Calculated properties

Compound; Symmetry; System; Theory; Remark; Result; experiment
tetragonal Ta2Hf5; No. 139; -; rev-vdW-DF2; -; mean density of states in a window of roughly ±0.2 eV centred on EF 1.481 states/eV per atom; -
monoclinic Ca3Sn2PbSe6; No. 12; -; N12; -; V/N 26.5 Å3/atom; -
orthorhombic MgZrNi2; No. 38; -; WC; doubtful: it includes the strain energy of another functional's geometry; formation energy -0.25 eV per atom; -
dhcp palladium; -; -; DFT (PBEsol); -; V/N 14.6 Å3/atom; Pd (Fm-3m): volume 14.75 Å³/atom (diffraction)
Cd3HgS3Te; R3m; -; HSE06 hybrid DFT; -; V/N 27.8 Å3/atom; -
monoclinic B4AsP3; No. 8; -; r2SCAN meta-GGA; -; formation energy -0.37 eV per atom; -
tetragonal TiCu2Al; No. 99; -; MACE-MPA-0 (machine-learned potential); without LO-TO splitting; highest phonon wavenumber at q = 0 (without LO–TO splitting) 293 1/cm; -
monoclinic ordered Sn0.25Ge0.25Si0.5O2; No. 12; -; r2SCAN meta-GGA; without LO-TO splitting; highest phonon wavenumber at q = 0 (without LO–TO splitting) 879 1/cm; -
hexagonal scandium monoselenide (ScSe); No. 194; same cell size and shape as ScTe; r2SCAN meta-GGA; -; "mean density of states in a window of roughly ±0.2 eV centred on EF 0.823 states/eV per atom; mean Fermi velocity ⟨vF⟩ 2.967 10⁵ m/s"; -
Cd4S3Se; R3m; -; HSE06 hybrid DFT; -; calculated band gap 1.69 eV; -
monoclinic yttrium sesquiselenide (Y2Se3); No. 12; -; r2SCAN meta-GGA; -; "orientationally averaged effective hole mass (harmonic average) 0.555 m_e; isotropic shear modulus μ (Hill approximation) 29.74 GPa; isotropic Young's modulus in the Voigt–Reuss–Hill (VRH) scheme 72.97 GPa; Poisson's ratio from the Hill-averaged bulk and shear moduli 0.227; isotropic aggregate VP 4.204 km/s"; -
tetragonal ZnCo2In; No. 123; -; SevenNet-0 (machine-learned potential); doubtful: it relaxed to a cell whose proportions differ from the given one's by over 8%; "isotropic shear modulus μ (Hill approximation) 34.26 GPa; isotropic Young's modulus in the Voigt–Reuss–Hill (VRH) scheme 95.16 GPa; Poisson's ratio from the Hill-averaged bulk and shear moduli 0.389; isotropic aggregate VP 4.577 km/s; polycrystalline shear wave velocity 1.952 km/s; ΘD (elastic) 274.1 K"; -